Computed values

HSE06@PBE predicts that neutral tellurium on the lead site (TePb) in Pb2TeO5 in C2/c, no. 15 (supercell size: 32 atoms) has a calculated max. energy gap near EF of 1.856 eV and a calculated gap between the highest occupied and lowest unoccupied levels of 1.856 eV.
DFT-PBE gives NbWS2Se2 in Cm, no. 8 a density of states within about 0.4 eV of the Fermi energy of 0.431 states/eV per atom.
DFT-r2SCAN predicts that an iron-for-ruthenium substitution (FeRu) in orthorhombic ruthenium diboride (substituted fraction x = 1/8) has a density of states within about 0.4 eV of the Fermi energy of 0.253 states/eV per atom.
DFT (LDA) predicts that the (11-20) potassium yttrium tetrafluoride surface in R-3m, no. 166 (4.0-Å-thick slab) has an electron affinity of 1.4 eV.
PBE+D3(BJ) gives an atomically thin sheet of ordered SnS1.5Se0.5 in Cm, no. 8 (2-layer) (remark: doubtful) an ionization potential (IP) of 6.1 eV.
DFT-PBE predicts that a (111) film of Cu (about 10 Å thick, with Pd for the outermost Cu) has a calculated electronic band gap of 0.0 eV.
PET-MAD-S 1.6 (machine-learned potential) gives cesium strontium fluoride in Pm-3m, no. 221 a cell volume per atom of 22 A^3/atom.
DFT-PBEsol gives molybdenum diarsenide in C2/m, no. 12 a mean separation ⟨d⟩ between arsenic and its 6 closest neighbors of 2.652 Å.
DFT-PBEsol predicts that neutral silicon on the titanium site (SiTi) in titanium orthosilicate in F-43m, no. 216 (supercell size: 24 atoms) has a mean radial shift ⟨Δr⟩ of the defect's first neighbours (negative if inward) of -0.151 Å and a greatest distance moved by any host atom of 0.151 Å.
PBEsol+D3 predicts that the (010) In2Al2PAs3 surface in Cm, no. 8 (6.1-Å-thick slab) has an ionization potential (IP) of 5.1 eV.
HSE03 gives a (110) slab of periclase (magnesia) (10.5-Å-thick slab) an ionization potential (IP) of 5.6 eV. Experiment gives MgO (Fm-3m) an ionisation energy of 6.7 eV (MIES).
HSE06@PBE predicts that the (100) Na2MgCl4 surface in Pbam, no. 55 (17.2-Å-thick slab) has a calculated minimum direct band gap of 5.234 eV.
DFT-PBE gives the (110) chalcopyrite copper gallium disulfide surface (9.4-Å-thick slab) an ionization potential (IP) of 5.3 eV.
rSCAN predicts that an indium-for-tin substitution (InSn) in a sheet of SnTiSe4 (x_In = 25%) has an E_vac − EF of 6.0 eV.
GFN1-xTB (tight binding) gives Zr2S3Se in P3m1 (remark: doubtful: it relaxed to a cell whose proportions differ from the given one's by over 8%) a calculated max. energy gap near EF of 0.309 eV and a calculated gap between the highest occupied and lowest unoccupied levels of 0.309 eV.
PBEsol+D3(BJ) predicts that the (100) surface of perovskite MgGeO3 in Pnma (10.3 Å film) has a calculated electronic band gap of 2.0 eV. Experimentally, bulk MgGeO3 (Pbca) has an optical gap of 5.68 eV (polycrystal, 295 K, diffuse reflectance).
DFT-PBE predicts that the (100) silicon dioxide surface in P21, no. 4 (13.1-Å-thick slab) has a nearest-neighbor distance averaged over all atoms of 1.603 Å, a slab thickness d between the centres of the outermost atoms of 12.01 Å and a minimum interatomic distance of 1.545 Å.
SevenNet-0 (machine-learned potential) gives the (100) BaFe2OS2 surface in Pmmn, no. 59 (5.8-Å-thick slab) a specific surface energy of 0.4 J/m2.
WC gives a neutral Nb interstitial in Ta3NbO10 in Amm2 (28-atom cell) a total spin magnetic moment of the cell of 1 μB and a highest spin moment of any atom of 0.328 μB.
rSCAN predicts that the (10-10) WZ aluminum arsenide surface (10.4-Å-thick slab) has a specific surface energy of 0.7 J/m2.
DFT-r2SCAN gives the (11-20) ordered Mg0.5Cd0.5Te surface in R3m, no. 160 (11.4-Å-thick slab) a nearest-neighbor distance averaged over all atoms of 2.771 Å, a slab thickness d between the centres of the outermost atoms of 9.689 Å and a minimum interatomic distance of 2.728 Å.
AM05 predicts that Hg substituting for Al in Sc2AlN3 in Immm (under -1.5% of biaxial strain in the (001) plane ({110} on the underlying cubic axes), 1 in 5) (remark: doubtful: the moment doesn't fit the electron count, so bands are partly filled on this k-mesh) has a total spin magnetic moment of the cell of 0.890 μB and a highest spin moment of any atom of 0.126 μB.
rev-vdW-DF2 predicts that FeSe in P4/nmm (remark: doubtful) has a unit cell dimension a of 3.644 Å, a unit-cell parameter c of 5.461 Å, a density ρ of 6.176 g/cm^3, a nearest-neighbor distance averaged over all atoms of 2.300 Å and a mean interlayer distance of 5.461 Å. As measured, FeSe (P4/nmm) has a = 3.773, c = 5.522 Å (295 K, diffraction) and a density of 6.7 g/cm³ (300 K).
DFT-r2SCAN gives the (010) PdNiSi surface in Amm2, no. 38 (11.2-Å-thick slab) an E_vac − EF of 4.9 eV.
DFT-PBEsol gives the (010) surface of M'-YTaO4 in P2/c (16.3 Å film) an ionization potential (IP) of 7.6 eV.
HSEsol gives the (11-20) B3As2Sb surface in P3m1, no. 156 (7.0-Å-thick slab) a calculated electronic band gap of 1.0 eV.
DFT-PBEsol gives the (110) MgLiSn surface in F-43m, no. 216 (6.7-Å-thick slab) a density of states within about 0.2 eV of the Fermi energy of 0.654 states/eV per atom.
DFT-r2SCAN gives orthorhombic calcium chloride in Pnnm, no. 58 a calculated minimum direct band gap of 6.069 eV. Experimentally, CaCl2 (Pnnm) has a band gap of 10.5 eV (single crystal, XPS and quantum yield).
HSE06@PBE predicts that the (11-20) MgZnSSe surface in P3m1, no. 156 (10.0-Å-thick slab) has an ionization potential (IP) of 6.7 eV.
HSE06@PBE gives the (110) NaSi2N3 surface in Cmc21, no. 36 (14.3-Å-thick slab) an electron affinity of 1.0 eV.
DFT-HSE06 gives the (001) Mg2ZnO3 surface in Immm, no. 71 (9.1-Å-thick slab) an electron affinity of 2.5 eV.
DFT-PBE gives CdSiNSb in P3m1, no. 156 a ΔHf of 0.1 eV atom⁻¹.